Hf$_3$Zr$_4$C$_2$N$_5$ in I4mm, no. 107, O dopant on a N site (next to 1 Hf and 5 Zr), 20% O / DFT (PBEsol) / lattice constant a 3.222 Å / cell length c 31.99 Å / mean dopant-site bond length (CN = 6) 2.298 Å / per-atom volume change ΔV/V$_0$ -0.053 %
SnGe$_2$SeTe$_2$ in P3m1, no. 156, As dopant on a Se site, 1 in 4 / DFT (PBEsol) / lattice constant a 4.146 Å / cell length c 10.43 Å / mean dopant-site bond length (CN = 6) 2.833 Å / per-atom volume change ΔV/V$_0$ -1.743 %
SnSi$_3$Ge$_4$ in P$\bar{4}$3m, no. 215, B dopant on a Si site, 1 in 12 / DFT (PBEsol) / lattice constant a 5.638 Å / mean dopant-site bond length (CN = 4) 2.138 Å / per-atom volume change ΔV/V$_0$ -2.643 %
GeSi11 in P3m1, Bi substituting for Ge, 1 in 4 / DFT (PBE) (remark: doubtful: it includes the strain energy of another functional's geometry) / energy of substitution 1.65 eV
LiAgCl$_2$ in P3m1, no. 156, neutral Cl-on-Li antisite, 36-atom cell / DFT (PBE) / calculated largest energy gap near the Fermi level 2.223 eV / calculated energy gap between occupied and unoccupied states 0.164 eV
CaFe2PAs in I4mm, neutral As vacancy, 25-atom cell, from the pure elements / DFT (PBE) (remark: doubtful) / E$_f$ 3.25 eV
Ru$_2$GeSi in P4/mmm, no. 123, (1 1 0) surface, 6.3 Å film / DFT (PBEsol) / E$_{vac}$ − E$_F$ 4.88 eV
SiSn in P63/mmc, (11-20) surface, 7.6 Å film / DFT (PBE) (remark: doubtful: it includes the strain energy of another functional's geometry) / surface energy per unit area 0.57 J m⁻²
Sn$_3$Si$_3$N$_8$ in P$\bar{6}$, no. 174 / DFT (r2SCAN) / calculated largest energy gap near the Fermi level 1.906 eV / calculated energy gap between occupied and unoccupied states 1.906 eV
epsilon-InSe, 2D sheet, 1 layer / DFT (r2SCAN) / VBM depth below vacuum 6.30 eV
SrB$_6$ in Pm$\bar{3}$m, no. 221, (1 1 0) surface, 14.7 Å film / DFT (LDA) / E$_{vac}$ − E$_F$ 5.14 eV [measured: SrB6 (Pm-3m): work function = 2.7 eV]
MgZn2O3 in Pmm2, Ag substituting for Zn (site 3 of 3), 6.25% Ag / DFT (r2SCAN) / calculated largest energy gap near the Fermi level 1.557 eV / calculated energy gap between occupied and unoccupied states 0.000 eV [measured: MgZn2O3 (alloy, P63mc): band gap = 3.99 eV (film, optical transmission)]